Simulation summary

We ran DFT-HSE06 on monoclinic CaBiO2Cl in P2_1/m, #11 and found that its ΔE_f is -2.1 eV atom⁻¹.
We ran DFT-r2SCAN on hexagonal Ti3OsIr2Ga3 in P-62m, #189 and found that its ΔE_f is -0.7 eV atom⁻¹.
We ran DFT-r2SCAN on tetragonal CaLaIn2 in I4/mmm, #139 and found that its ΔE_f is -0.6 eV atom⁻¹.
We ran rev-vdW-DF2 on trigonal Sb2TeSe2 in P3m1, #156 and found that its ΔE_f is -0.2 eV atom⁻¹.
When hexagonal Ca2SbO3(OH)3 in P6_3cm, #185 is calculated with DFT-r2SCAN, the ΔE_f is -2.0 eV atom⁻¹.
We ran DFT-r2SCAN on hexagonal Li2NiGe3 in P6_3/mmc, #194 and found that its ΔE_f is -0.2 eV atom⁻¹.
When orthorhombic CuSnSbSe3 in Pmn2_1, #31 is calculated with DFT-r2SCAN, the ΔE_f is -0.3 eV atom⁻¹.
When orthorhombic YCu5Sn in Pnma, #62 is calculated with DFT-r2SCAN, the ΔE_f is -0.3 eV atom⁻¹.
When eta-MgZn2 in P6_3/mmc, #194 is calculated with DFT (LDA), the ΔE_f is -0.2 eV atom⁻¹. In experiments on it, the formation enthalpy is -32.7 kJ/mol (298 K, tin solution calorimetry).
We ran r²SCAN+D4 on hexagonal WMo2Se6 in P-6m2, #187 and found that its ΔE_f is -0.7 eV atom⁻¹.
We ran DFT-r2SCAN on triclinic CsK2As6P5 in P1, #1 and found that its ΔE_f is -0.3 eV atom⁻¹.
We ran DFT-r2SCAN on YMgRh4 in F-43m and found that its ΔE_f is -0.6 eV atom⁻¹.
We ran r²SCAN+rVV10 on GeBr5Cl in P1 and found that its ΔE_f is -0.5 eV atom⁻¹.
When rhombohedral SrC6H in R3m, #160 is calculated with r²SCAN+rVV10, the ΔE_f is -0.2 eV atom⁻¹.
We ran DFT-r2SCAN on rhombohedral Li3NHBr in R3m, #160 and found that its ΔE_f is -0.9 eV atom⁻¹.
When triclinic La9Sc7O24 in P-1, #2 is calculated with DFT-r2SCAN, the ΔE_f is -3.8 eV atom⁻¹.
When NaSnTeI in Pmm2 is calculated with r²SCAN+rVV10, the ΔE_f is -0.8 eV atom⁻¹.
When BaPb2P2 in R-3m is calculated with DFT-r2SCAN, the ΔE_f is -0.6 eV atom⁻¹.
We ran r²SCAN+rVV10 on tetragonal potassium tetraiodopalladate in P4/mmm, #123 and found that its ΔE_f is -1.1 eV atom⁻¹.
When orthorhombic silicon dibromide in Pnma, #62 is calculated with r²SCAN+D4, the ΔE_f is -0.7 eV atom⁻¹.
We ran r²SCAN+rVV10 on Na4SnO3 in Cc and found that its ΔE_f is -1.6 eV atom⁻¹.
When tetragonal AgZnPS4 in I-4, #82 is calculated with DFT-PBE, the ΔE_f is -0.4 eV atom⁻¹.
We ran DFT-r2SCAN on hexagonal YIr5 in P6/mmm, #191 and found that its ΔE_f is -0.3 eV atom⁻¹.
When tetragonal Ba2TaO4 in I4/mmm, #139 is calculated with DFT-r2SCAN, the ΔE_f is -3.0 eV atom⁻¹.